Crystal & Space group & System & Theory & Volume [Å³ per atom] & experiment \\
\hline
glaserite-type K$_3$NaCr$_2$O$_8$ & - & - & PET-OMat-S+D3(BJ) (machine-learned potential) & 15.9 & volume = 15.96 Å³/atom (diffraction) \\
indium aluminum arsenide (In$_3$AlAs$_4$) & P1, #1 & Cm-type order, 42% pairs of dissimilar atoms & LDA & 26.1 & - \\
S1 Se1 Zn2 & P3m1, #156 & +2% uniaxial strain parallel to [11$\bar{2}$0] & SevenNet-0 (machine-learned potential) & 22.1 & - \\
yttrium scandium indium nitride (YScInN$_3$) & Cmcm, #63 & - & PBE & 13.2 & - \\